{"compound": "germanium carbide", "space_group": "P2_1/m", "system": "under 2.5 GPa pressure", "method": "DFT (r2SCAN)", "average volume per atom [A^3/atom]": 12}
{"compound": "actinium sesquioxide", "space_group": "P-3m1", "system": "ε_biax = -1% in the (0001) plane", "lab value": "unstrained Ac2O3 (P-3m1): volume 18.16 Å³/atom (diffraction)", "method": "PET-OMat-S (machine-learned potential)", "average volume per atom [A^3/atom]": 18}
{"compound": "PbCdSn2Se4", "space_group": "Cmmm", "method": "DFT (r2SCAN)", "average volume per atom [A^3/atom]": 27}
{"compound": "Ru3Co2Rh3", "space_group": "Pmm2", "method": "DFT (PBEsol)", "average volume per atom [A^3/atom]": 13}
{"compound": "AuAgIn2", "space_group": "P3m1", "system": "at 4 GPa", "method": "DFT (PBEsol)", "average volume per atom [A^3/atom]": 19}
{"compound": "A15 V3Co", "system": "uniaxially strained by -3% along [001]", "method": "r²SCAN+rVV10", "average volume per atom [A^3/atom]": 12}
{"compound": "Y2Nb3FeGe4", "space_group": "C222", "method": "DFT (r2SCAN)", "average volume per atom [A^3/atom]": 19}
{"compound": "Ru2In3Pb", "space_group": "Pmna", "method": "DFT (PBEsol)", "average volume per atom [A^3/atom]": 21}